{"formula": "CdSnF₆", "sg": "R3̄", "experiment": "volume 15.06 Å³/atom (diffraction)", "xc": "r2SCAN meta-GGA", "volume per atom [Å³ per atom]": 15.0}